ordered Sn0.25Ge0.5Si0.25O2 (space group Pmmn, No. 59)
functional: DFT (LDA)
remark: doubtful: it includes the strain energy of another functional's geometry
relative energy vs. Imm2 ordering: -2.581 meV atom⁻¹

antifluorite K2S
functional: DFT (LDA)
remark: without LO-TO splitting
highest Γ-point phonon frequency: 182 cm-1

half-Heusler BiPtY, +2% [111] uniaxial strain
functional: DFT (r2SCAN)
strain energy per atom: 3.567 meV atom⁻¹
uniaxial stress (+ tensile, − compressive): 2.303 GPa

Ruddlesden-Popper PbBa2O4, external pressure of 10 GPa
functional: DFT-PBE
min. optical phonon freq. at Γ (imag. as negative): 89.62 cm-1

SnZnO2 (space group I4mm, No. 107)
functional: DFT-PBEsol
average volume per atom: 15.9 A^3/atom

ordered Sn0.25Ge0.75O2 (space group Immm, No. 71), +1.6% [010] uniaxial strain
functional: HSE06@PBE
computed E_gap: 2.91 eV

TaRbO3 (space group Amm2, No. 38)
functional: hybrid DFT (HSE06)
computed min. direct gap: 4.431 eV

Heusler AlFe2Mn
functional: DFT (LDA)
remark: not the ground state
net magnetization: 0.50 μ_B/atom
experiment: saturation moment per atom = 0.3425 μB (2 K, spontaneous magnetization)